DFT results

Task: estimate the LAK result for RuNi2Ga in Fm-3m.
Answer: total magnetic moment per atom 0.7 μB per atom

Q: What does WC give for Ru2Co4InAl in R-3m?
A: The total magnetic moment per atom is 1.1 μB per atom.

Task: estimate the PBEsol result for MnFe3Ni12 in P4/mmm (-1.6% biaxial strain in the (001) plane).
Answer: total magnetic moment per atom 1.2 μB per atom

Q: What does PBE give for VCr<sub>2</sub>C<sub>2</sub> in Cmcm, #63?
A: The total magnetic moment per atom is 0.0 μB per atom.

Task: estimate the r2SCAN result for FePt2Ni in P4/mmm (+1% biaxial strain in the (110) plane).
Answer: total magnetic moment per atom 1.3 μB per atom

Task: estimate the PBE+D3(BJ) result for VAlO<sub>2</sub>Se<sub>2</sub> in P-6m2, #187 (at 4 GPa).
Answer: total magnetic moment per atom 0.1 μB per atom

Task: estimate the LAK result for Ni<sub>2</sub>Pt<sub>3</sub>PdFe<sub>2</sub> in Pmmm, #47.
Answer: total magnetic moment per atom 1.3 μB per atom

Task: estimate the PBEsol result for AgNi in P6<sub>3</sub>/mmc, #194 (remark: doubtful).
Answer: total magnetic moment per atom 0.1 μB per atom

Q: What does PBE give for LaCrGe3 in P63/mmc (+3% uniaxial strain along [11-20], other dimensions held)?
A: The total magnetic moment per atom is 0.3 μB per atom.
In experiments on unstrained LaCrGe3 (hexagonal, P63/mmc), the saturation moment per atom is 0.25 μB.

Task: estimate the PBE result for ScNi4As2 in P42/mnm.
Answer: total magnetic moment per atom 0.0 μB per atom

Q: What does LDA give for Zn<sub>5</sub>Ce in P6/mmm, #191?
A: The total magnetic moment per atom is 0.1 μB per atom.

Task: estimate the HSE03 result for VHf<sub>3</sub>O<sub>8</sub> in C2/m, #12 (+3% uniaxial strain along [010]).
Answer: total magnetic moment per atom 0.1 μB per atom